Crystal  Space group  Case  Method  Remark  Result  measured
GaSc3N4  P-6m2  -  DFT-PBEsol  -  static permittivity 35.7  -
Mo6Co7  R-3m  under biaxial strain of -0.8% in the (0001) plane  DFT-PBEsol  -  lattice constant a 4.650 Å; lattice constant c 25.25 Å; density 10.41 g/cm³; mean distance to the nearest neighbour 2.440 Å; shortest distance from Mo to its first shell of neighbours 2.495 Å; longest distance from Mo to its first shell of neighbours 2.974 Å  unstrained Mo6Co7 (μ (Fe7W6 type), R-3m): a = 4.762, c = 25.615 Å (single crystal, X-ray diffraction)
CaMg2Bi2  P-3m1  -  DFT-PBEsol  -  lowest optical phonon at the zone centre (negative if imaginary) 57.21 cm⁻¹  -
HfSn3Se8  Pm-3m  under an applied pressure of 2 GPa  PW91  -  density of states within about 0.4 eV of the Fermi level 0.715 states/eV per atom  -
CoNiGe2  Pmc21  -  DFT-PBE  -  volume 13.5 Å³/atom  -
HgSO4  F-43m  under an applied pressure of 2 GPa  HSE06@PBE  -  theoretical band gap 3.87 eV  HgSO4 (Pmn21) at ambient pressure: band gap 4.13 eV (298 K, UV-Vis-NIR transmittance)
Pb2SeS  P-4m2  -  DFT-PBEsol  -  energy of formation -0.28 eV/atom  -
Sr3CoIrO6  R-3c  -  DFT-PBEsol  -  lattice constant a 9.551 Å; lattice constant c 11.00 Å; density 6.992 g/cm³; mean distance to the nearest neighbour 2.147 Å  a = 9.621, c = 11.154 Å (X-ray powder diffraction)
ordered Sn0.125Ge0.875  Amm2  +2% uniaxial deformation along [100], cell otherwise fixed  PET-OMAD-S (machine-learned potential)  -  energy relative to the unstrained cell 3.223 meV/atom; uniaxial stress, positive in tension 2.059 GPa  -
Fe2SbPSe6  -  sheet, on the lattice of Mn2SbPSe6  DFT (r2SCAN)  -  net moment 0.20 μB/atom  -
BaTiO2S  Pm  -2.4% strain applied along the [010] axis  SevenNet-0 (machine-learned potential)  -  volume 18.2 Å³/atom  -
La2FeAlO6  R-3  under biaxial strain of -1.6% in the (0001) plane  PET-OMat-S (machine-learned potential)  -  volume 11.2 Å³/atom  -
Pb3GeSn2  P3m1  -  PET-OMat-S (machine-learned potential)  -  energy of formation 0.19 eV/atom  -
Al3PAs2  I-4m2  -  DFT-PBEsol  -  energy of formation -0.47 eV/atom  -
rutile VO2  -  without spin polarization  DFT (r2SCAN)  -  density of states within about 0.4 eV of the Fermi level 0.793 states/eV per atom  -
ScGe2SbTe5  P3m1  +1% biaxial strain in the (0001) plane  PBE0  -  theoretical smallest direct gap 1.245 eV  -
CsKTeCl6  F-43m  +4.5% biaxial strain parallel to (111), zero out-of-plane strain  r2SCAN+D3(BJ)  doubtful  mean electron mass 0.78 m_e  -
marcasite-type FeSe2  Pnnm  -  revTPSS  doubtful: it includes the strain energy of another functional's geometry  energy of formation -0.38 eV/atom  formation enthalpy -108.7 kJ/mol (298 K)
CSi7  P3m1  -  GFN1-xTB (tight binding)  -  theoretical band gap 0.00 eV  -
SnF4  I4/mmm  under an applied pressure of 2 GPa  PBE+D3(BJ)  -  theoretical band gap 3.32 eV  -
Cd5ZnO6  P-3m1  under an applied pressure of 5 GPa  hybrid DFT (HSE06)  doubtful: the step to a band edge, which was taken from another method's bands, may not hold here  theoretical band gap 1.11 eV  Cd5ZnO6 (alloy, Fm-3m): optical gap 2.88 eV (film, optical absorption)
Zn4SSeTe2  P-42m  -  DFT (r2SCAN)  -  energy of formation -0.69 eV/atom  -
BaAg2Se2  I4/mmm  -  PET-OMat-S (machine-learned potential)  -  elastic constant C44 12.32 GPa; Poisson's ratio (Hill average) 0.336; longitudinal speed of sound in a polycrystal 3.261 km/s; transverse speed of sound in a polycrystal 1.622 km/s; elastic Debye temperature 183.8 K  -
ordered In0.875Al0.125As  Pmm2  under biaxial strain of +1.5% in the (001) plane  hybrid DFT (HSE06)  -  theoretical band gap 0.50 eV  -
HfSi  Cmmm  -  PET-OMat-S (machine-learned potential)  doubtful: it relaxed to a cell whose proportions differ from the given one's by over 8%  volume 17.8 Å³/atom  HfSi (Pnma): volume 16.97 Å³/atom (diffraction)
CsCl-type LiPb  -  -  DFT (r2SCAN)  -  density of states within about 0.2 eV of the Fermi level 0.326 states/eV per atom; mean Fermi velocity 14.71 10⁵ m/s  -
NbSeTe  P-3m1  -  PBE+D3(BJ)  doubtful  density of states within about 0.4 eV of the Fermi level 0.770 states/eV per atom  -
Pb4FeRuTa2O12  I4/mmm  -3% strain applied along the [100] axis  DFT-PBEsol  -  net moment 0.30 μB/atom  -
Mn3Co3Pt2  P4mm  +1.2% uniaxial strain along [110]  DFT-PBE  not the ground state  lattice constant a 3.818 Å; lattice constant c 7.368 Å; density 11.31 g/cm³; mean distance to the nearest neighbour 2.575 Å; shortest distance from Mn to its first shell of neighbours 2.584 Å; longest distance from Mn to its first shell of neighbours 2.819 Å  -
ordered Ge0.2Si0.8C  I-4m2  -  DFT-PBE  doubtful  mean electron mass 0.30 m_e  -
InNbN2Br2  -  two-dimensional structure  hybrid DFT (HSE06)  -  theoretical smallest direct gap 2.220 eV  -
cubic Hf3N4  I-43d  under biaxial strain of +2% in the (111) plane  HSE06@PBE  -  theoretical band gap 2.08 eV  unstrained Hf3N4 (I-43d): band gap 1.8 eV (at an unstated temperature, by x-ray absorption and emission)